Simulation summary

r2SCAN+rVV10 gives AlGaCdTe4 (space group I-4) a V/N of 31.9 Å³/atom. r2SCAN meta-GGA gives Ba3SrCuO5 (space group Imm2) a V/N of 18.0 Å³/atom. r2SCAN meta-GGA gives AlLi3H6 (space group Pnn2) a V/N of 8.6 Å³/atom. Experimentally, AlLi3H6 (R-3) has a volume of 8.94 Å³/atom (diffraction). r2SCAN+rVV10 gives AgPS3 (space group C2/m) a V/N of 21.0 Å³/atom. As measured, it has a volume of 21.13 Å³/atom (diffraction).